Pb3HgTaP4 [P-43m], pressure: 8 GPa
functional: MACE-MPA-0 (machine-learned potential)
volume: 25.3 Å^3/atom

HfSiO4 [P-3m1], with the lattice vectors of TiSiO4
functional: r²SCAN
mean nearest-neighbour (NN) spacing: 1.683 Å
mean bond length between the Hf site and its 4 nearest neighbours: 1.840 Å

shandite (Ni3Pb2S2), under biaxial strain of +2% in the (0001) plane
functional: GGA-PBEsol
calculated VBM–CBM gap: 0.00 eV

Ti3C2F [P-4m2]
functional: PET-OMat-S (machine-learned potential)
VRH shear modulus G: 50.43 GPa
Young's modulus (Voigt–Reuss–Hill average): 135.1 GPa
elastic tensor component C11: 360.8 GPa
elastic tensor component C12: 37.65 GPa
elastic tensor component C13: 78.83 GPa
elastic tensor component C33: 186.2 GPa

Pb3GeSSe2Te, atomically thin sheet, +1.5% uniaxial strain along the shortest lattice vector, other dimensions fixed
functional: PET-MAD-S 1.6 (machine-learned potential)
E(ε) − E(0): 1.072 meV atom⁻¹
uniaxial stress (tension positive): 0.508 N/m

B1 PbSe, -0.8% strain applied along the [110] axis
functional: PET-MAD-S 1.6 (machine-learned potential)
lowest Γ-point phonon frequency excluding acoustic modes (imaginary reported as negative): 44.00 cm^-1

glaserite-type K3NaSe2O8 [P-3m1], -3% uniaxial strain along [1-100]
functional: GGA-PBEsol
lowest Γ-point phonon frequency excluding acoustic modes (imaginary reported as negative): 28.18 cm^-1
mean electronic dielectric constant ε∞: 2.577
long-wavelength index of refraction (isotropic average): 1.605

MoP [P-6m2], -2% uniaxial strain along [11-20]
functional: GGA-PBEsol
volume: 14.0 Å^3/atom
experiment: unstrained MoP (P-6m2): volume = 14.35 Å³/atom (diffraction)